Computed values

tetragonal ordered In0.5Al0.5P in P-4m2, -2.4% uniaxial strain along [100] | r2SCAN | average volume per atom: 23 Å3/atom
cubic Y3PbC in Pm-3m | PBEsol (remark: without LO-TO splitting) | highest Γ-point phonon frequency: 417 1/cm
LaMg3 in Fm-3m | SCAN | mean density of states in a window of roughly ±0.2 eV centred on EF: 0.468 states/eV per atom
tetragonal TaNi3 | vdW-DF | average volume per atom: 13 Å3/atom [experiment: volume = 12.26 Å³/atom (diffraction)]
antifluorite Li2S in Fm-3m | PET-OMAD-S (machine-learned potential) (remark: without LO-TO splitting) | highest Γ-point phonon frequency: 379 1/cm [experiment: highest zone-centre phonon = 373 cm⁻¹ (powder, Raman spectroscopy)]
tetragonal Mo2RhCu in P4mm | PBE | mean density of states in a window of roughly ±0.2 eV centred on EF: 1.221 states/eV per atom | Fermi velocity averaged over the Fermi surface: 2.273 10⁵ m/s
gray tin (Sn), -2.4% uniaxial strain along [110] | PET-OMAD-S (machine-learned potential) | average volume per atom: 34 Å3/atom [experiment: unstrained Sn (Fd-3m): volume = 34.19 Å³/atom (diffraction)]
trigonal ordered Ga0.5Al0.5P in P3m1, +2% biaxial strain in the (0001) plane | PBEsol | a-axis length: 3.924 Å | lattice parameter c: 6.278 Å | ρ: 3.147 g/cm³ | average nearest-neighbor distance: 2.376 Å | shortest Al–neighbor distance in the first coordination shell: 2.380 Å | first-shell Al bond distance (max.): 2.388 Å
trigonal CaMg2Bi2 in P-3m1 | HSE06 | calculated VBM–CBM gap: 1.1 eV
wurtzite ZnTe | PBEsol (remark: doubtful) | direction-averaged lattice contribution to the thermal conductivity at 300 K: 16.31 W/mK | phonon thermal conductivity κph in the plane normal to c at 300 K: 16.22 W/mK | κL along the c axis at 300 K: 16.50 W/mK | isotropic average of the lattice thermal conductivity tensor at 300 K in the absence of isotopic disorder: 16.93 W/mK [experiment: ZnTe (F-43m): thermal conductivity = 18 W/(m K) (300 K); ZnTe (cubic, F-43m): thermal conductivity = 0.18 W/(cm K) (300 K)]
cubic Sc3AlN in Pm-3m | LDA | calculated VBM–CBM gap: 0.0 eV
wurtzite ZnO in P63mc, -1% biaxial strain in the (0001) plane | PBEsol | B0: 153 GPa [experiment: unstrained ZnO (wurtzite, P63mc): bulk modulus = 144 GPa (single crystal, average computed from measured stiffnesses)]